crystal, space group, case, method, remark, result, expt.
KFe2IO6, R3, -, PBEsol+SOC, -, calculated bandgap 1.07 eV, -
Hg5ZnS5Te, "Cm, monoclinic", same cell size and shape as Pb5ZnS5Te, DFT (PBEsol), without LO-TO splitting, highest Γ-point phonon frequency 320 1/cm, -
WRu2Cu, "Pmmm, orthorhombic", -, SOGGA11, -, ΔEf 0.09 eV per atom, -
lithium sodium sulfate (NaLiSO4), "I-4, tetragonal", -, SCAN0, -, volume per atom 13.1 Å^3/atom, "NaLiSO4 (P31c): volume 11.83 Å³/atom (296 K, diffraction)"